crystal	space group	case	method	remark	result	lab value
MgZnHfO4	#74	point defect Zn_{Mg}^{×}, 28-atom simulation cell	DD-PBE0	-	computed widest gap near the Fermi level 5.455 eV; computed gap between filled and empty levels 5.455 eV	-
CaMn2SnO6	R3	-	TPSSh	doubtful	computed widest gap near the Fermi level 0.979 eV	-
Sn2Si3	I-4m2	-	HISS	-	computed widest gap near the Fermi level 0.786 eV; computed gap between filled and empty levels 0.786 eV	-
NaLuRuH6	#216	-	r²SCAN+SOC	-	computed widest gap near the Fermi level 2.946 eV; computed gap between filled and empty levels 2.946 eV	-
Cs2Sr2AsSb	P4mm	neutral Cs vacancy (9-fold site), 24-atom cell	HSE	doubtful: the k-mesh, or the interpolation on it, may be too coarse	computed widest gap near the Fermi level 1.548 eV	-
CdGa4O7	#15	point defect V_{Ga}^{×} (site 2 of 2), 24-atom simulation cell	DD-r²SCANH	-	computed widest gap near the Fermi level 4.502 eV; computed gap between filled and empty levels 4.502 eV; net spin moment of the cell 3 μB; largest spin moment on one atom 0.777 μB	-
Sn3Ge2Si7	Pm	P substituting for Ge (next to 3 Si and 1 Sn), 1 in 8	r²SCAN	-	computed widest gap near the Fermi level 0.401 eV; computed gap between filled and empty levels 0.000 eV	-
SiC	P3m1	W substituting for Si (site 1 of 5), 1 in 20	HSE	-	computed widest gap near the Fermi level 1.156 eV; computed gap between filled and empty levels 0.140 eV; net spin moment of the cell 1.999 μB; largest spin moment on one atom 1.382 μB	undoped SiC (hexagonal, P63mc): band gap 2.86 eV (single crystal, 300 K, indirect, optical absorption)
InGaAl4Sb6	#1	point defect V_{Al}^{×} (site 4 of 4), 24-atom simulation cell	r²SCAN	-	computed widest gap near the Fermi level 0.600 eV; computed gap between filled and empty levels 0.000 eV	-
tetragonal silver indium sulfide	-	vanadium-on-indium substitution, 1 in every 10 substituted	HLE17	-	computed widest gap near the Fermi level 1.478 eV; computed gap between filled and empty levels 1.478 eV	undoped AgInS2 (tetragonal chalcopyrite, I-42d): band gap 1.87 eV
AgBiSnS4	Imma	-	AM05	-	computed widest gap near the Fermi level 0.220 eV; computed gap between filled and empty levels 0.220 eV	-
Sn2CN2O	#56	point defect Br_{O}, 1 in every 8 substituted	HSE	doubtful: the cell isn't fully relaxed	computed widest gap near the Fermi level 0.981 eV; computed gap between filled and empty levels 0.981 eV; net spin moment of the cell 1 μB; largest spin moment on one atom 0.081 μB	-
Ge3Si	C2	-	HSE	-	computed widest gap near the Fermi level 1.157 eV; computed gap between filled and empty levels 1.157 eV	-
HgTeSe2	-	point defect S_{Se} in a sheet, 1 in every 24 substituted	HSE12	-	computed widest gap near the Fermi level 2.462 eV; computed gap between filled and empty levels 2.462 eV	-
Ba2Bi2S5	#12	-	HSE	-	computed widest gap near the Fermi level 2.004 eV; computed gap between filled and empty levels 2.004 eV	-
CdHg2ZnS4	R3m	neutral S vacancy (next to 3 Cd and 1 Hg), 32-atom cell	GW (G₀W₀@HSE06)	-	computed widest gap near the Fermi level 1.797 eV; computed gap between filled and empty levels 1.797 eV	-
Cd5HgTe6	#1	point defect V_{Te}^{×} (site 2 of 6), 24-atom simulation cell	r²SCAN+SOC	-	computed widest gap near the Fermi level 1.031 eV; computed gap between filled and empty levels 1.031 eV	-
cubic aluminium fluoride	-	-	GGA-PBEsol	-	computed widest gap near the Fermi level 7.567 eV; computed gap between filled and empty levels 7.567 eV	AlF3 (R-3c): band gap 11.0 eV (approximate value)
Ba2Ca2PBiO	#107	point defect Ca_{i}^{×}, 35-atom simulation cell	GGA-PBEsol	doubtful: the moment doesn't fit the electron count, so bands are partly filled on this k-mesh	computed widest gap near the Fermi level 0.211 eV; computed gap between filled and empty levels 0.000 eV	-
Cd5Zn2S4Se3	#160	point defect V_{Se}^{×} (site 3 of 3), 42-atom simulation cell	HSE12	-	computed widest gap near the Fermi level 1.976 eV; computed gap between filled and empty levels 1.976 eV	-
K2Ag2TiSe4	C222	Sr substituting for K, 1 in 8	HSE	-	computed widest gap near the Fermi level 1.286 eV; computed gap between filled and empty levels 0.493 eV; net spin moment of the cell 1 μB; largest spin moment on one atom 0.427 μB	-
Al7N2As5	#8	point defect Si_{Al} (site 4 of 4), 1 in every 14 substituted	HSE	-	computed widest gap near the Fermi level 0.266 eV; computed gap between filled and empty levels 0.000 eV	-
HfZrS3Te	#10	point defect S_{Te}^{×}, 24-atom simulation cell	PBE0	-	computed widest gap near the Fermi level 0.656 eV; computed gap between filled and empty levels 0.656 eV	-
MnHfAs2O8	#119	-	mTASK	not the ground state	computed widest gap near the Fermi level 3.332 eV; computed gap between filled and empty levels 3.332 eV	-
CuInSiTe4	#82	-	GGA-PBEsol	-	computed widest gap near the Fermi level 0.881 eV; computed gap between filled and empty levels 0.881 eV	-
Ga8AsSb7	#38	point defect As_{Sb}^{×} (site 3 of 4), 32-atom simulation cell	r²SCAN	-	computed widest gap near the Fermi level 0.209 eV; computed gap between filled and empty levels 0.209 eV	-
Ag2BiO3	#34	point defect Au_{Ag} (3-fold site), 1 in every 8 substituted	HSEsol	doubtful	computed widest gap near the Fermi level 2.060 eV	undoped Ag2BiO3 (orthorhombic Pnn2): band gap 1.25 eV (ceramic, spectroscopic ellipsometry)
SrBi2ZrO6	#146	point defect Bi_{Sr}^{×}, 40-atom simulation cell	r²SCAN0	doubtful	computed widest gap near the Fermi level 2.537 eV	-
CsTe	#55	point defect Ba_{Cs}, 12.5% Ba substitution	B1WC	-	computed widest gap near the Fermi level 0.814 eV; computed gap between filled and empty levels 0.000 eV; net spin moment of the cell 1 μB; largest spin moment on one atom 0.140 μB	-
CsLiCu2Br4	I222	neutral Cu vacancy, 32-atom cell	SOGGA11-X	doubtful	computed widest gap near the Fermi level 3.229 eV; computed gap between filled and empty levels 3.229 eV; net spin moment of the cell 1 μB	-
melilite-type Be2Y2SiO7	-	point defect Y_{i}^{×}, 48-atom simulation cell	HISS	-	computed widest gap near the Fermi level 5.020 eV; computed gap between filled and empty levels 1.191 eV; net spin moment of the cell 1 μB; largest spin moment on one atom 0.299 μB	-
Ba3Sb2P	#189	point defect V_{P}^{×}, 36-atom simulation cell	RS-DDH	doubtful	computed widest gap near the Fermi level 0.567 eV; computed gap between filled and empty levels 0.567 eV; net spin moment of the cell 1 μB	-